Computed values

AgAuTe₄ (space group P2/c)
functional: BLYP
formation energy: -0.08 eV per atom

phase II CsNO₃
functional: LAK
formation energy: -1.10 eV per atom
observed: formation enthalpy -506.1 kJ/mol (298.15 K, National Bureau of Standards evaluation of thermochemical measurements)

CInZr₂ MAX phase
functional: vdW-DF-cx
formation energy: -0.80 eV per atom

delafossite CuGaO2 (space group R-3m)
functional: r2SCAN+D3
formation energy: -1.52 eV per atom

AgI (space group F-43m)
functional: revPBE
formation energy: -0.29 eV per atom
observed: formation enthalpy -14.91 kcal/mol (zinc blende (γ))

HK (space group Fm3̄m)
functional: PET-MAD (a learned potential that was trained on r2SCAN), at its own relaxed structure and not DFT's
formation energy: -0.31 eV per atom
observed: formation enthalpy -13.6 kcal/mol (298 K)

high-temperature GeS₂
functional: r2SCAN+D4
formation energy: -0.40 eV per atom
observed: formation enthalpy -125 kJ/mol (at 298 K, by fluorine bomb calorimetry)

AgLaSb₂ (space group P4/nmm)
functional: PBE+D3
formation energy: -0.78 eV per atom

Br₂LaS₂Sb (space group P2₁/c)
functional: DFT-r2SCAN
formation energy: -1.53 eV per atom

MAX-phase CGeTi₂
functional: OFR2
formation energy: -0.91 eV per atom

hexagonal B₂Re
functional: BLYP
formation energy: -0.35 eV per atom

Heusler AlNi₂Ti
functional: HSEsol
formation energy: -0.66 eV per atom

Th3P4-type La₃S₄
functional: rVV10
formation energy: -2.27 eV per atom
observed: formation enthalpy -401 kcal/mol (298 K)

alpha-GaN
functional: DFT-HSE06
formation energy: -0.55 eV per atom
observed: formation enthalpy -0.817 eV/atom (standard heat of formation extracted from N2 equilibrium pressure curve, equilibrium N2 pressure)

InTe (space group Fm3̄m)
functional: r2SCAN+D4
formation energy: -0.39 eV per atom
observed: InTe (I4/mcm): formation enthalpy -17.2 kcal/mol (298 K)

TbVO4 (space group I41/amd)
functional: vdW-DF3-opt2
formation energy: -3.23 eV per atom

monoclinic MoO₂ (space group P2₁/c)
functional: vdW-DF3-opt2
formation energy: -2.14 eV per atom
observed: formation enthalpy -590 kJ/mol (monoclinic, 298 K)

CrO₆Sc₃ (space group R3̄)
functional: r2SCAN+D3
formation energy: -3.54 eV per atom

AsYb (space group Fm3̄m)
functional: HSEsol
formation energy: -1.12 eV per atom
observed: formation enthalpy -61.8 kcal/mol (NaCl structure)

ScAlO3 perovskite (space group Pnma)
functional: MS2
formation energy: -3.41 eV per atom

Ba₂O₁₈Te₃V₄ (space group C2/c)
functional: PBE0
formation energy: -2.15 eV per atom

HfRh (space group Pm-3m)
functional: PET-OMat (a learned potential that was trained on PBE), at its own relaxed structure and not DFT's
formation energy: -0.83 eV per atom
observed: formation enthalpy -191.6 kJ/mol (experimental value quoted from Topor and Kleppa)

alpha-NaFeO2-type BiKSe₂
functional: HSEsol
formation energy: -0.85 eV per atom

CaFeSi2O6 (space group C2/c)
functional: rev-vdW-DF2
formation energy: -2.65 eV per atom
observed: formation enthalpy -2838.8 kJ/mol (hedenbergite, 298.15 K)